Simulation summary

Calculations on CdLu2S4 thiospinel with PBEsol+D3(BJ) yield a ΔHf of -1.82 eV/atom. Calculations on InN2Sc (P3m1) with PBEsol yield an electron effective mass of 0.20 m0. With r²SCAN, we obtain for BiGa2LaO6 (P-3m1) an average volume per atom of 13.8 Å³ per atom. Calculations on rutile F2Mn (P4_2/mnm) with r²SCAN0 yield a net spin moment of 0.00 μB per atom. With PBEsol, we obtain for YSc2GaN4 (Cm) (at 16 GPa) a mh* (harmonic average over directions) of 0.510 m0. Calculations on Cd2HgS4Zn (P3m1) (+1.6% (0001) biaxial strain) with r²SCAN yield an average volume per atom of 24.5 Å³ per atom. With MACE-MPA-0 (machine-learned potential), we obtain for Ni2AuAlSb2 (R3m) (-3.6% biaxial strain in the (0001) plane) an average volume per atom of 17.8 Å³ per atom. With PBE+D3(BJ), we obtain for AlBrPRb (Cc) ((100)-plane biaxial strain: +1.5%, cell clamped out of plane) a mh* (harmonic average over directions) of 2.169 m0, a strain-induced change in total energy of 1.668 meV atom⁻¹ and an average in-plane stress (tensile positive) of 0.594 GPa. In experiments on GaAs (F-43m), the band gap is 1.43 eV (bulk). Calculations on GaAs (P63/mmc) with LDA (VWN) yield a calculated band-gap energy of 0.00 eV. With GW (G0W0@PBE), we obtain for AlGaInP3 (P3m1) (+2% (0001) biaxial strain) a calculated band-gap energy of 1.74 eV. Calculations on GaAlAsSb (R3m) (+2% biaxial strain in the (0001) plane) with PBE yield a perpendicular strain ε⊥ along the (0001) normal of -0.930 %. Calculations on C2Pd3Ru3Sc2 (P-4m2) (same cell size and shape as Sc2Ru3Ni3C2) with r²SCAN yield a density of states within about 0.2 eV of the Fermi energy of 0.405 states/eV per atom. With LDA, we obtain for NbO4Sc (P-4m2) (2 GPa) a mh* (harmonic average over directions) of 1.327 m0. Calculations on AgF2Na (P3m1) with PET-MAD-S 1.6 (machine-learned potential) yield a bulk modulus B of 59 GPa. When unstrained GaInO3 (β-Ga2O3 type, C2/m) is measured, the band gap is 3.3 eV (approximate). Calculations on GaInO3 (R32) (under uniaxial strain of -0.75% in the [0001] direction) with AM05 yield a calculated band-gap energy of 1.60 eV. Measurements on AlO4Ta (C2/m) find a volume of 11.73 Å³/atom (diffraction). Calculations on AlO4Ta (Cmc2_1) with PBEsol yield an average volume per atom of 11.9 Å³ per atom. With PBEsol, we obtain for Al2InN3 (P-3m1) a Hill shear modulus of 154.0 GPa, an E_VRH of 377.3 GPa, an elastic stiffness c11 of 459.4 GPa, an elastic stiffness c12 of 133.5 GPa and an elastic stiffness c13 of 85.48 GPa. Calculations on pyrochlore Ge2O7Y2 (Fd-3m) with PBE yield a mh* (harmonic average over directions) of 1.570 m0. In experiments on unstrained SnO2 (P42/mnm), the volume is 11.92 Å³/atom (diffraction). Calculations on rutile SnO2 (P42/mnm) (-1.5% uniaxial strain along [001]) with CHGNet 0.3.0+D3(BJ) (machine-learned potential) yield an average volume per atom of 12.3 Å³ per atom. With PBE, we obtain for FeIrMn6N2 (Fm-3m) (-2.4% (001) biaxial strain) (remark: doubtful) a net spin moment of 0.43 μB per atom. With SCAN, we obtain for Ti2WMoSi4 (Pm) (+3% biaxial strain in the (001) plane, other dimensions held) a density of states within about 0.2 eV of the Fermi energy of 0.409 states/eV per atom. With PBEsol, we obtain for C2GeSi3 (Cm) (+1.5% (001) biaxial strain) a density of states within about 0.4 eV of the Fermi energy of 0.141 states/eV per atom, a strain-induced change in total energy of 3.440 meV atom⁻¹ and an average in-plane stress (tensile positive) of 3.204 GPa. In the lab, NaNbO3 (Pbcm) shows a band gap of 3.4 eV (photoconductivity). With GLLB-SC, we obtain for NaNbO3 (Amm2) a calculated band-gap energy of 4.28 eV. With PBE, we obtain for Hf3ZrO8 (I-42m) (+2.4% biaxial strain in the (100) plane, other dimensions held) (remark: doubtful) an electron effective mass of 1.49 m0.